Computed values

With r²SCAN+SOC, we obtain for WMoN2 (space group Pmm2, #25) a N(E) within ~0.2 eV of EF of 0.517 states/eV per atom and a mean carrier speed at the Fermi energy of 5.345 10⁵ m/s.
Calculations on P2Pd (space group I4/mmm, #139) with PBE+D3(BJ) yield a mean atomic volume of 14 Å3/atom.
With PBEsol, we obtain for Ti2MoN3 (space group P-3m1, #164) (20 GPa) a mean atomic volume of 9 Å3/atom.
Calculations on δ3-molybdenum mononitride (+2% (0001) biaxial strain) with PET-OMat-S (machine-learned potential) yield a mean atomic volume of 10 Å3/atom. When unstrained MoN (P63mc) is measured, the volume is 10.01 Å³/atom (diffraction).
Calculations on SnGe3S2Se2 (space group Imm2) with HSE03 yield a theoretical band gap Eg of 0.7 eV.
With GLLB-SC, we obtain for GeSi3O8 (space group C2) (-0.5% biaxial strain in the (001) plane) a hole eff. mass (directional harmonic avg.) of 2.808 m₀.
Calculations on Pb2HfNbO6 (space group P4/mmm, #123) with PBEsol yield a theoretical density of 9.599 g/cc, a mean distance to the closest neighbouring atom of 2.193 Å, an a-axis lattice constant of 4.075 Å, a cell length c of 8.146 Å and a ⟨d⟩ from the Nb site to its 6 NNs of 2.025 Å.
With PBE, we obtain for In3AsSb2 (space group I-4m2, #119) (+2.25% (001) biaxial strain) a theoretical band gap Eg of 0.0 eV.
With LDA, we obtain for B2CS (space group R3m, #160) a hole eff. mass (directional harmonic avg.) of 0.414 m₀.
With r²SCAN+D3(BJ)-ATM, we obtain for Cu2S (space group P43212) (-0.5% uniaxial strain along [110]) a mean atomic volume of 14 Å3/atom. In the lab, unstrained Cu2S (P43212) shows a volume of 15.02 Å³/atom (diffraction).
With PET-MAD-S 1.6 (machine-learned potential), we obtain for KYPt2As2 (space group Pmm2, #25) a ΔEf of -0.9 eV atom⁻¹.
Calculations on α-cesium chloride with PET-MAD-S 1.6+D3(BJ) (machine-learned potential) yield a mean atomic volume of 35 Å3/atom. In the lab, it shows a volume of 35.04 Å³/atom (diffraction).
With optB88-vdW, we obtain for an ultrathin sheet of InGaS2 a theoretical band gap Eg of 2.0 eV.
Calculations on lithium vanadium disulfide (space group C2/m, #12) with HSE06 yield a largest local magnetic moment (spin contribution) of 1.655 Bohr magnetons.
Calculations on an ultrathin sheet of HfTiS4 (biaxial in-plane strain ε = +3%) with PET-OMat-S (machine-learned potential) yield an energy difference ΔE with respect to the unstrained lattice of 17.88 meV atom⁻¹ and an avg. in-plane σ2D (tension > 0) of 2.470 N/m.
With rSCAN, we obtain for ScAlN2 (space group R-3m) (+3% uniaxial strain along [11-20]) (remark: doubtful) a me* of 0.39 m₀.
Calculations on CrTiCN (space group Cm, #8) with LDA (remark: doubtful: it includes the strain energy of another functional's geometry) yield a ΔEf of -0.9 eV atom⁻¹.
Calculations on InBN2 (space group Cm, #8) with rev-vdW-DF2 yield a N(E) within ~0.4 eV of EF of 0.074 states/eV per atom.
With PBE+D3(BJ), we obtain for Mo4S7Se (space group Cm) (+1.5% uniaxial strain along [010]) a mean atomic volume of 18 Å3/atom.
Calculations on Ge3Ga2Te6 (space group R3m, #160) with rev-vdW-DF2 yield a mean atomic volume of 27 Å3/atom.
With PBEsol, we obtain for GeSiO4 (space group P21/c, #14) (+1% uniaxial deformation along [010], cell otherwise fixed) a me* of 0.35 m₀.
With LDA, we obtain for CrFePd6 (space group I4mm, #107) (uniaxially strained by +0.75% along [110]) (remark: doubtful: the cells may be in different spin or electronic states, so their differences needn't come from the stated change) a N(E) within ~0.2 eV of EF of 1.811 states/eV per atom, a spin polarisation near the Fermi level of 22.86 %, a largest local magnetic moment (spin contribution) of 2.431 Bohr magnetons, an energy difference ΔE with respect to the unstrained lattice of 3.914 meV atom⁻¹ and an axial stress under uniaxial loading (tensile positive) of 4.062 GPa.
With PBE, we obtain for Ge5SiN8 (space group F-43m, #216) a C44 of 227.9 GPa, a Poisson's ratio from the Hill-averaged bulk and shear moduli of 0.199, a calculated Vickers hardness (empirical relation) of 25.95 GPa, a polycrystalline longitudinal elastic wave velocity vl of 8.723 km s⁻¹, a polycrystalline transverse sound velocity of 5.349 km s⁻¹ and a Debye temperature derived from elastic moduli of 817.6 K.
With PET-OMat-S (machine-learned potential), we obtain for Si3N2P2 (space group P21/m, #11) (keeping the Ge3N2P2 lattice) a frequency of the lowest Γ-point optical mode (negative values denote imaginary frequencies) of 100.4 cm-1.
Calculations on 2H-tin(IV) sulfide with PET-OMat-S+D3(BJ) (machine-learned potential) yield a mean atomic volume of 23 Å3/atom.
Calculations on Fe2CoNi (space group Pmmm, #47) (+3% (100) biaxial strain) with EAM (force field) yield a mean atomic volume of 12 Å3/atom.
With MACE-MPA-0 (machine-learned potential), we obtain for GeSi5C5Sn (space group Cm, #8) (remark: without LO-TO splitting) a highest optical phonon frequency at Γ of 741 cm-1.
With PBE+U, we obtain for Li6Eu6As17 (space group I-43m, #217) a mean atomic volume of 24 Å3/atom.
With PET-OMat-S+D3(BJ) (machine-learned potential), we obtain for silicon dioxide (space group C2, #5) (-0.75% (001) biaxial strain) an energy difference ΔE with respect to the unstrained lattice of 0.728 meV atom⁻¹ and an avg. in-plane stress (+ = tension) of -0.810 GPa.
Calculations on SrTlCr2F11 (space group I4/m, #87) with PBE+U yield a ΔEf of -2.8 eV atom⁻¹.
Calculations on Tm2Er7V10Ge10 (space group Immm, #71) with PBE yield a ΔEf of -0.5 eV atom⁻¹.
With CHGNet 0.3.0 (machine-learned potential), we obtain for an ultrathin sheet of TiVO4 (uniaxial strain of -1.5% in the sheet plane, transverse to the shortest primitive vector) an energy difference ΔE with respect to the unstrained lattice of 0.521 meV atom⁻¹ and a uniaxial membrane stress (negative in compression) of -0.651 N/m.